DFT results

r2SCAN meta-GGA run on Pb₄GeSn₃ in Cmm2, no. 35, +3.6% uniaxial strain along [001], other dimensions held (remark: without LO-TO splitting) finished: highest zone-center phonon = 179 cm-1
spline MEAM (force field) run on open-framework Si (Si24), +0.8% uniaxial strain along [010] finished: volume = 21.0 Å³/atom [observed: unstrained Si (Fd-3m): volume 20.02 Å³/atom (diffraction)]
HSE06 hybrid DFT run on ScZrW₄ in F4̄3m, no. 216 (remark: doubtful: it includes the strain energy of another functional's geometry) finished: formation energy = -0.01 eV/atom
DFT (PBEsol) run on Sc₂S₂Te in Immm, no. 71, +1.5% biaxial strain in the (100) plane finished: energy relative to the unstrained cell = 4.138 meV/atom, mean in-plane stress, positive in tension = 1.780 GPa
MS2 run on Li₄Se₃S in P3m1, no. 156 finished: volume = 18.4 Å³/atom
MACE-MPA-0 (machine-learned potential) run on LaAg₂Al₂ in I4/mmm, no. 139, +3% uniaxial strain along [110] finished: lowest optical phonon at the zone centre (negative if imaginary) = 49.62 cm⁻¹
HSE06 hybrid DFT run on Zn₂Sn₂SSe₂Te in Pmm2, no. 25 finished: formation energy = -0.34 eV/atom
rigid-ion Morse (force field) run on Sr3Ti2SnO9 in P-3m1 finished: elastic constant C44 = 85.92 GPa, Poisson's ratio (Hill average) = 0.260, longitudinal speed of sound in a polycrystal = 7.250 km/s, transverse speed of sound in a polycrystal = 4.132 km/s, elastic Debye temperature = 588.9 K
r2SCAN meta-GGA run on CrFe₂GaC in P4/mmm, no. 123 finished: magnetic moment = 1.30 μB/atom
DFT-LDA run on Na₆OTe₂ in Fm3̄m, no. 225 (remark: doubtful) finished: hole mass (harmonic mean over directions) = 0.816 m_e
HSE06 hybrid DFT run on CaMgSe₂ in R3m, no. 160 finished: calculated band gap = 3.07 eV
HSE06 hybrid DFT run on cubic CdS in F4̄3m, no. 216, +0.5% uniaxial strain along [001] finished: calculated band gap = 1.89 eV [observed: unstrained CdS (zincblende, F-43m): band gap 2.37 eV]
RPA@r2SCAN run on BaSrIrNiO₆ in F4̄3m, no. 216 (remark: doubtful: it includes the strain energy of another functional's geometry) finished: formation energy = -1.83 eV/atom
DFT (PBEsol) run on HfZrN2O in I4mm (remark: doubtful) finished: electron effective mass = 0.32 m_e
OFR2 run on TiCuAl2 in P4/mmm finished: volume = 14.3 Å³/atom
PBEsol+DMFT run on Ti₃NbPdPt in I4/mmm, no. 139 finished: largest lasting moment of a d shell in the paramagnet = 0.262 μB, largest instantaneous moment of a d shell = 1.768 μB, mass enhancement of the quasiparticles = 1.189
r2SCAN meta-GGA run on cubic Na₃Sb, +1.5% biaxial strain in the (001) plane finished: calculated band gap = 1.15 eV [observed: Na3Sb (hexagonal, Na3As type, P63/mmc): band gap 1.1 eV (n-type)]
MEAM (force field) run on Mn3Co in Pm-3m finished: longitudinal speed of sound in a polycrystal = 5.288 km/s, transverse speed of sound in a polycrystal = 2.451 km/s, elastic Debye temperature = 360.2 K
r2SCAN meta-GGA run on Ba2MgInZn2Ga4 in C222 finished: mean distance from In to its 4 nearest neighbours = 2.756 Å
r2SCAN meta-GGA run on K₄CdAs₂ in R3̄m, no. 166, at 2 GPa finished: electron effective mass = 0.27 m_e
HSE06 hybrid DFT run on Al₃BN₂P₂ in P3m1, no. 156 finished: elastic constant C33 = 350.3 GPa, elastic constant C44 = 63.77 GPa, Poisson's ratio (Hill average) = 0.248, Vickers hardness (empirical estimate) = 13.46 GPa, longitudinal speed of sound in a polycrystal = 9.602 km/s, transverse speed of sound in a polycrystal = 5.555 km/s
PET-MAD-S 1.6 (machine-learned potential) run on B₄N₂PAs in P3m1, no. 156 (remark: without LO-TO splitting) finished: highest zone-center phonon = 1007 cm-1
DFT (PBEsol) run on ScCu₂NiB in P4/mmm, no. 123 finished: bulk modulus = 155 GPa
r2SCAN meta-GGA run on HfReSn₂S₈ in C2/m, no. 12 finished: density = 5.161 g/cm³, mean distance to the nearest neighbour = 2.461 Å, lattice constant a = 12.59 Å, lattice constant b = 7.451 Å, lattice constant c = 7.008 Å, β of the conventional cell = 122.8 °
DFT (PBEsol) run on Cr4Al in C2/m (remark: doubtful: it relaxed to a cell whose proportions differ from the given one's by over 8%) finished: volume = 11.7 Å³/atom
r2SCAN meta-GGA run on Cu₂SiS₃ in Imm2, no. 44, -2.25% biaxial strain in the (010) plane, other dimensions held finished: energy relative to the unstrained cell = 12.05 meV/atom, mean in-plane stress, positive in tension = -5.183 GPa
DFT-LDA run on SrCaS₂ in R3̄m, no. 166 finished: formation energy = -2.32 eV/atom
DFT (PBEsol) run on CdZnGa₄O₈ in R3m, no. 160 (remark: doubtful) finished: mean electronic relative permittivity = 4.670, mean lattice thermal conductivity at 300 K = 5.762 W/(m K), lattice thermal conductivity across the c axis at 300 K = 5.826 W/(m K), lattice thermal conductivity along the c axis at 300 K = 5.634 W/(m K), mean lattice thermal conductivity at 300 K with a single isotope of each element = 5.803 W/(m K), long-wavelength refractive index (mean over directions) = 2.161
DFT (PBEsol) run on RbCsSc2Se4 in P-6m2 finished: lowest optical phonon at the zone centre (negative if imaginary) = 41.88 cm⁻¹, mean electronic relative permittivity = 6.820, long-wavelength refractive index (mean over directions) = 2.611, birefringence (extraordinary less ordinary index) = -0.374
PET-OMAD-S (machine-learned potential) run on CaAg₄Sb₂ in R3̄m, no. 166 finished: bulk modulus = 61 GPa
HSE06 hybrid DFT run on Zn₄S₂SeTe in R3m, no. 160 finished: volume = 22.9 Å³/atom
r2SCAN meta-GGA run on MgIn₂SeSTe₂ in P1, no. 1 (remark: without LO-TO splitting) finished: highest zone-center phonon = 315 cm-1